Q: What does r2SCAN give for FeHfSb (P6₃mc, #186) (remark: doubtful)?
A: The volume is 18.4 Å3/atom.

Task: estimate the r2SCAN+D3(BJ)-ATM result for GaAlCu₂O₄ (P6̄m2, #187).
Answer: volume 10.3 Å3/atom

Q: What does PET-OMat-S (machine-learned potential) give for La2NiLiSi4 (Amm2)?
A: The volume is 18.7 Å3/atom.

Q: What does PET-OMat-S (machine-learned potential) give for WS3 (Pm-3m)?
A: The volume is 25.7 Å3/atom.

Q: What does mBEEF give for WNbGe (P4/nmm, #129)?
A: The volume is 16.1 Å3/atom.

Q: What does PET-OMAD-S (machine-learned potential) give for Sn3SeTe2 (C2/c) (-0.8% biaxial strain in the (001) plane)?
A: The volume is 29.3 Å3/atom.

Q: What does rev-vdW-DF2 give for Ti₂ZrHfTe₈ (P2/m, #10)?
A: The volume is 28.2 Å3/atom.

Task: estimate the PBE+U result for Co₂Na₂O₃F₂ (C2, #5).
Answer: volume 14.8 Å3/atom

Q: What does rev-vdW-DF2 give for VSeS (Pm)?
A: The volume is 18.1 Å3/atom.

Q: What does PBEsol give for PdMnFe₂ (Fm3̄m, #225) (at 15 GPa) (remark: doubtful)?
A: The volume is 11.5 Å3/atom.

Task: estimate the PET-MAD-S 1.6 (machine-learned potential) result for WV₄C₄P (R3̄m, #166).
Answer: volume 10.2 Å3/atom

Task: estimate the PBEsol result for Ga₃PAs₂ (C2/m, #12) (C2/m order with 56% unlike pairs).
Answer: volume 17.9 Å3/atom

Task: estimate the PBEsol result for Au₂Rh₂Pb₄CN (I4/mmm, #139).
Answer: volume 20.2 Å3/atom

Q: What does SevenNet-l3i5 (machine-learned potential) give for Au₄Sr₃BaSi₄ (C2/m, #12)?
A: The volume is 25.9 Å3/atom.

Task: estimate the r2SCAN result for Al₃NiTi₂ (R3̄m, #166).
Answer: volume 14.7 Å3/atom

Task: estimate the rev-vdW-DF2 result for ClI (P2₁/c, #14).
Answer: volume 34.6 Å3/atom

Q: What does PBEsol give for Ca6SnSiO2 (P4/mmm) (-1.2% biaxial strain in the (110) plane)?
A: The volume is 20.7 Å3/atom.

Task: estimate the PBEsol result for SnCdPb₃S₅ (R3m, #160).
Answer: volume 24.0 Å3/atom

Q: What does PBEsol give for AuMn₃N (P4̄m2, #115) (+1.5% biaxial strain in the (110) plane)?
A: The volume is 11.9 Å3/atom.

Q: What does PET-OMAD-S (machine-learned potential) give for Zn₄S₂SeTe (Pm, #6)?
A: The volume is 22.1 Å3/atom.

Task: estimate the r2SCAN result for Bi₂Zn₂Ba (P3̄m1, #164).
Answer: volume 31.2 Å3/atom

Q: What does PBEsol give for Fe2TeSe6 (P42/mnm)?
A: The volume is 21.4 Å3/atom.

Task: estimate the r2SCAN result for PbSrBiSbO6 (F-43m).
Answer: volume 15.3 Å3/atom

Task: estimate the r2SCAN result for SiC₇ (Cm, #8).
Answer: volume 6.9 Å3/atom

Q: What does PBEsol give for SrAuBi (P4/nmm)?
A: The volume is 29.2 Å3/atom.
When SrAuBi (P63/mmc) is measured, the volume is 28.80 Å³/atom (diffraction).

Q: What does r2SCAN+D3(BJ) give for Ta4SeS11 (Pm) (+2% biaxial strain in the (010) plane)?
A: The volume is 19.5 Å3/atom.

Task: estimate the r2SCAN result for AuPdV₂S₄ (P3̄m1, #164).
Answer: volume 16.4 Å3/atom

Task: estimate the HSE06 result for BaSnF6 (Fm-3m) (+1.6% biaxial strain in the (111) plane).
Answer: volume 23.8 Å3/atom

Task: estimate the r2SCAN result for orthorhombic lanthanum copper oxide.
Answer: volume 13.6 Å3/atom
As measured, it has a volume of 13.58 Å³/atom (diffraction).

Q: What does PET-MAD-S 1.6 (machine-learned potential) give for CdCu₇ (Fm3̄m, #225)?
A: The volume is 12.6 Å3/atom.

Task: estimate the r2SCAN result for Ni₂PdPtFe₆ (P4mm, #99).
Answer: volume 12.5 Å3/atom

Task: estimate the PBEsol result for Ti₂ZrHfAs₂ (I4mm, #107).
Answer: volume 17.0 Å3/atom